DFT results

Calculations on TiPdGe (P-62m, #189) with DFT (PBEsol) yield an electronic density of states near the Fermi level (within about 0.2 eV) of 0.508 states/eV per atom.
Calculations on Li2VSe2 (I222) with DFT (r2SCAN) yield a theoretical band gap Eg of 0.00 eV.
With PBE+D3(BJ), we obtain for Hf3S4Se2 (Cm) (-1% biaxial strain in the (010) plane) an a-axis lattice constant of 13.22 angstrom, a cell length b of 3.649 angstrom, a lattice constant c of 8.528 angstrom, a mass per unit volume of 6.867 g/cc, a mean distance to the closest neighbouring atom of 2.552 angstrom and a distance from sulfur to the closest atom in its first coordination shell of 2.513 angstrom.
Calculations on CuBiSe2 (R3m) with DFT (PBEsol) yield a volume per atom of 25.9 Å³/atom.
Calculations on Mn2SO4 (P2/c, #13) with DFT (PBEsol) yield a theoretical band gap Eg of 0.33 eV.
Calculations on RuCo3 (C2/m, #12) (on the lattice of FeCo3) with DFT (PBEsol) yield an electronic density of states near the Fermi level (within about 0.2 eV) of 1.557 states/eV per atom, a mean Fermi speed of 2.570 10⁵ m/s, a spin polarization ratio near the Fermi energy of -9.72 % and a largest atomic spin magnetic moment of 1.089 Bohr magnetons.
Calculations on ordered Sn0.5Ge0.5O (P4mm, #99) with rSCAN yield a theoretical band gap Eg of 0.91 eV.
With DFT (r2SCAN), we obtain for PbGe (I-4m2, #119) a ΔHf of 0.34 eV atom⁻¹.
With DFT (r2SCAN), we obtain for platinum silicide (P213, #198) an electronic density of states near the Fermi level (within about 0.2 eV) of 0.183 states/eV per atom.
With DFT (PBEsol), we obtain for K2PdO2 (Immm, #71) (remark: without LO-TO splitting) a highest Γ-point phonon frequency of 522 cm^-1.
With DFT (PBEsol), we obtain for ordered InGa0.5Al0.5O3 (Cm, #8) (+3% biaxial strain in the (001) plane) a d_max from In to its first coordination shell of 2.252 angstrom and an ε⊥ (normal to the (001) plane) of -2.441 %.
With DFT (PBE), we obtain for Sr2MnCoO6 (P4/mmm, #123) (-1.5% biaxial strain in the (110) plane) a volume per atom of 11.1 Å³/atom.
With optB88-vdW, we obtain for an atomically thin sheet of GST124 a ΔHf of -0.06 eV atom⁻¹.
Calculations on chalcopyrite silver gallium selenide (I-42d, #122) (-3.6% biaxial strain in the (001) plane) with DFT (r2SCAN) yield a volume per atom of 24.3 Å³/atom. Experiment gives unstrained AgGaSe2 (I-42d) a volume of 24.42 Å³/atom (diffraction).
Calculations on monoclinic Nb6C5 (+1.2% biaxial strain in the (001) plane) with optB88-vdW yield an electronic density of states near the Fermi level (within about 0.4 eV) of 0.349 states/eV per atom.
With DFT (r2SCAN), we obtain for TaVCo6 (P-6m2) (at 8 GPa) a volume per atom of 10.8 Å³/atom.
With PBE+U, we obtain for Ba3CrO4F (I4/mcm) a magnetic moment of 0.00 μB/atom.
With DFT (PBE), we obtain for ordered Mg0.25Cd0.75O (P3m1, #156) (+1% uniaxial strain along [0001], other dimensions held) a theoretical band gap Eg of 0.18 eV.
Calculations on an atomically thin sheet of gallium(II) sulfide (+2.4% biaxial strain in its plane) with DFT (r2SCAN) yield an E_vac − E_CBM of 3.93 eV.
Calculations on Mo2Co2NiSi4 (P3m1) (+3% biaxial strain in the (0001) plane) with DFT (PBE) (remark: doubtful: the k-mesh, or the interpolation on it, may be too coarse) yield an electronic density of states near the Fermi level (within about 0.2 eV) of 0.653 states/eV per atom.
With DFT (PBE), we obtain for ordered TlGaSe0.5Te1.5 (Pma2, #28) (remark: doubtful) an electron effective mass of 0.50 m_0.
Calculations on HfTaFe4 (P63mc, #186) with DFT (PBEsol) yield a magnetic moment of 0.94 μB/atom.
With DFT (PBEsol), we obtain for CoNiCuAl (P4mm, #99) a volume per atom of 11.4 Å³/atom.
Calculations on Bi2O2Te (I4/mmm) with DFT (PBEsol) yield an electronic density of states near the Fermi level (within about 0.2 eV) of 0.054 states/eV per atom.